{"compound": "layered perovskite Sr2RuO4", "space_group": "No. 139", "measured": "C33 257.2 GPa (tetragonal layered perovskite, single crystal, 4 K, resonant ultrasound spectroscopy), C44 69.5 GPa (tetragonal layered perovskite, single crystal, 4 K, resonant ultrasound spectroscopy), C66 61.2 GPa (300 K, resonant ultrasound spectroscopy)", "method": "DFT (r2SCAN)", "elastic constant C33 [GPa]": 252, "elastic constant C44 [GPa]": 64.7, "elastic constant C66 [GPa]": 58.1}
{"compound": "Ti3GeC2", "space_group": "No. 194", "method": "revTPSS", "elastic constant C33 [GPa]": 349, "elastic constant C44 [GPa]": 148, "elastic constant C66 [GPa]": 140}
{"compound": "chalcopyrite CuGaTe2", "method": "DFT (PBE)", "elastic constant C33 [GPa]": 68.8, "elastic constant C44 [GPa]": 32.8, "elastic constant C66 [GPa]": 33.4}
{"compound": "Ti2GaN MAX phase", "method": "OFR2", "elastic constant C33 [GPa]": 303, "elastic constant C44 [GPa]": 128, "elastic constant C66 [GPa]": 120}
{"compound": "spinel FeCr2O4", "measured": "C44 116.7 GPa (chromite, single crystal, 298 K)", "method": "optB88-vdW", "elastic constant C33 [GPa]": 243, "elastic constant C44 [GPa]": 73.6, "elastic constant C66 [GPa]": 73.6}
{"compound": "Cs2W3O9(TeO3)", "space_group": "No. 173", "method": "MS2", "elastic constant C33 [GPa]": 43.1, "elastic constant C44 [GPa]": 16.6, "elastic constant C66 [GPa]": 47.2}
{"compound": "B20 CoSi", "space_group": "P213", "measured": "C44 118.5 GPa (single crystal, 6.5 K, sound velocities)", "method": "rVV10", "elastic constant C33 [GPa]": 359, "elastic constant C44 [GPa]": 116, "elastic constant C66 [GPa]": 116}
{"compound": "chrysoberyl (BeAl2O4)", "method": "HSE06+D3", "elastic constant C33 [GPa]": 553, "elastic constant C44 [GPa]": 156, "elastic constant C66 [GPa]": 159}
{"compound": "BiCuOSe", "space_group": "No. 129", "method": "vdW-DF2", "elastic constant C33 [GPa]": 79.7, "elastic constant C44 [GPa]": 6.0, "elastic constant C66 [GPa]": 27.5}